Calculated properties

As measured, unstrained Si3N4 (P63/m) has a volume of 10.42 Å³/atom (diffraction). With DFT (PBEsol), we obtain for β-silicon nitride (-0.8% biaxial strain parallel to (0001)) a cell volume per atom of 10.3 Å³/atom.
Calculations on AgAu4Pd (space group P-6m2, No. 187) (at a pressure of 6 GPa) with EAM (force field) yield a cell volume per atom of 16.3 Å³/atom.
With WC, we obtain for AlN2Sc (space group P4/mmm, No. 123) (-2% biaxial strain parallel to (001)) a cell volume per atom of 9.7 Å³/atom.
With PET-OMat-S (machine-learned potential), we obtain for Br3HgRb (space group Pm-3m, No. 221) a cell volume per atom of 36.0 Å³/atom.